α-(UO2)2(C2O4)(OH)2·2H2O: theory against experiment

Volume. Calculations give 11.42 Å³/atom with r2SCAN+rVV10. Measurements give 11.76 Å³/atom (diffraction).